Computed values

Sc3BCF (space group P-3m1)
functional: r2SCAN meta-GGA
atomic volume: 14.3 A^3/atom

Ba2CdSe3 (space group Pnma)
functional: r2SCAN+rVV10
atomic volume: 31.2 A^3/atom
observed: volume 30.79 Å³/atom (diffraction)

SeIBr₂ (space group Imm2)
functional: r2SCAN meta-GGA
atomic volume: 36.2 A^3/atom

vanadium antimonate (space group C2/c)
functional: r2SCAN+rVV10
D_calc: 5.12 g/cc
signed distance to the hull of all other phases (positive above): 87 meV atom⁻¹
cohesive energy: 5.24 eV per atom
observed: VSbO4 (P42/mnm): density 5980 kg/m³

AuCu3-type ThSn3 (space group Pm-3m)
functional: r2SCAN meta-GGA
D_calc: 9.15 g/cc
signed distance to the hull of all other phases (positive above): 19 meV atom⁻¹
cohesive energy: 4.35 eV per atom
DOS at E_F: 0.69 per eV per atom
observed: density 9.3 g/cm³ (L12, 298 K, X-ray powder diffraction)

GaZnMg (space group Pnma)
functional: r2SCAN meta-GGA
magnetization M: 0.00 Bohr magnetons per atom

LiCoTe2 (space group P-3m1)
functional: linear response in PBEsol
electron-phonon coupling constant λ: 0.24

YbLa₂ (space group Immm)
functional: r2SCAN meta-GGA
magnetization M: 0.00 Bohr magnetons per atom

NbLiSi₂ (space group I4/mmm), wavelength: 633, thickness: 10
functional: r2SCAN, from the optical spectrum
intraband plasma frequency: 3.82 eV

RhYSi (space group Pnma)
functional: r2SCAN meta-GGA
formation energy from the elements: -1.11 eV per atom

Zr3CON (space group Imm2)
functional: phonons alone in PBEsol, at 300 K
electron mean free path λ (300 K): 6.1 nm

potassium tetrabromopalladate(II) (space group P4/mmm)
functional: r2SCAN+rVV10
min. optical phonon freq.: 54 1/cm
highest zone-centre phonon wavenumber with the longitudinal-optical (LO) correction: 255 1/cm
total width Δω of the hyperbolic spectral ranges: 43 1/cm

SnNaAs (space group P6₃mc)
functional: HSE06 hybrid DFT
calculated min. direct gap: 1.01 eV
observed: smallest direct gap 0.76 eV (powder, diffuse reflectance)

Pt₂SrGe₂ (space group P4/nmm)
functional: r2SCAN meta-GGA
solar absorption efficiency of a flat surface: 35 %
−ε_1/ε_2 at 633 nm: 0.86
reflectance (633 nm): 68 %
visible light transmittance of a film 10 nm thick: 39 %
reflectance contrast between polarisations at 633 nm: 3 points
mean interband contribution to Im ε between 800 and 2500 nm: 35.7

Nb₂SrBa₃O₉ (space group P6₃/m), gap: G0W0
functional: the Bethe-Salpeter equation (on r2SCAN's bands, from G0W0's gap)
calculated first bright exciton energy (based on the G0W0 gap): 4.93 eV

AlGaCa (space group P6̄m2)
functional: r2SCAN meta-GGA
solar absorption efficiency of a flat surface: 40 %
−ε_1/ε_2 at 300 nm: 0.69
reflectance (300 nm): 54 %
visible light transmittance of a film 10 nm thick: 23 %

Ga₂MgBr₈ (space group C2/m)
functional: r2SCAN+rVV10
Debye average elastic wave velocity (v_m): 1.26 km/s
maximum sound velocity over all directions: 3.21 km/s
minimum sound velocity over all directions: 0.63 km/s
polycrystalline acoustic impedance: 8.6 MRayl
κ_min (Cahill, 300 K): 0.26 W/mK

ordered YIn₀.₅Al₀.₅ (space group Fm3̄m)
functional: r2SCAN meta-GGA
r2SCAN electron-phonon resistivity at 300 K in the lowest-resistivity direction: 27.02 micro-ohm cm
maximum-to-minimum directional resistivity ratio from the r²SCAN functional: 1
Ziman resistivity ρ_e-ph at T = 77 K (r²SCAN): 5.30 micro-ohm cm
phonon-limited (1/ρ)(dρ/dT) at T = 300 K from r2SCAN: 0.35 % per K
Drude relaxation time at 300 K (r2SCAN): 12.9 fs
r2SCAN plasma frequency: 3.75 eV

Si₇AsH₇ (space group P1)
functional: HSE06 hybrid DFT
calculated VBM–CBM gap: 2.68 eV

ScCaB₄C₂ (space group Immm)
functional: r2SCAN meta-GGA
magnetization M: 0.00 Bohr magnetons per atom

TaHfCN (space group P4/mmm)
functional: r2SCAN meta-GGA
D_calc: 14.08 g/cc
cohesive energy: 7.92 eV per atom
DOS at E_F: 0.31 per eV per atom

RhY₃Si₃ (space group C2/m)
functional: r2SCAN+rVV10
atomic volume: 20.1 A^3/atom

CuScS2 (space group P3m1)
functional: r2SCAN meta-GGA
formation energy from the elements: -1.49 eV per atom

CdAgRbS₂ (space group P2₁/c)
functional: r2SCAN+rVV10
atomic volume: 24.4 A^3/atom

CdTiB₂O₆ (space group R3̄c)
functional: r2SCAN+rVV10
atomic volume: 10.1 A^3/atom

Sc3GaO (space group Pm-3m)
functional: linear response in PBEsol
electron-phonon coupling constant λ: 0.31

ZnCd₆Tm₂ (space group C2/m)
functional: PBEsol, at 300 K with vibrations
V(300 K) from PBEsol including phonons: 21.18 A^3/atom

Ti₁₆Nd₉Li₅O₄₈ (space group Pm)
functional: r2SCAN meta-GGA
formation energy from the elements: -3.39 eV per atom

Ti₁₁Na₄O₂₄ (space group C2/m)
functional: r2SCAN meta-GGA
atomic volume: 12.1 A^3/atom

In₂HgS₂ (space group P6̄m2)
functional: r2SCAN+rVV10
D_calc: 5.84 g/cc
cohesive energy: 2.94 eV per atom

Ce₃Te₄ (space group I4̄3d)
functional: r2SCAN meta-GGA
maximum atomic magnetic moment μ_max: 1.23 Bohr magnetons
magnetic polarization J: 0.20 T
abs((N_↑ − N_↓)/(N_↑ + N_↓)) at E_F: 98 %
energy of the lowest non-ferromagnetic order relative to the ferromagnetic state: 17 meV per magnetic atom
observed: ordered moment 0.66 μB (for Ce, at 1.5 K, by neutron diffraction, on a powder)

tritin tetroxide (space group P2₁/c)
functional: r2SCAN with independent particles and HSE06's gap, where absorption reaches 1 per μm
remark: by direct transitions alone, 0.38 eV above the indirect gap
photon energy at which the absorption coefficient reaches 1 μm⁻¹: 3.07 eV